- ZnGaPS [R3m, #160]: PET-OMAD-S (machine-learned potential) volume per atom 19.7 Å^3/atom
- LiMn2O4 [Fd-3m]: DFT (r2SCAN) volume per atom 9.4 Å^3/atom [measured: volume 10.00 Å³/atom (diffraction)]
- BaCaMgTeO6 [F-43m]: SevenNet-0 (machine-learned potential) volume per atom 13.2 Å^3/atom
- ZrSiO4 [F-43m, #216]: MACE-MPA-0 (machine-learned potential) volume per atom 24.1 Å^3/atom [measured: ZrSiO4 (I41/amd): volume 10.94 Å³/atom (diffraction)]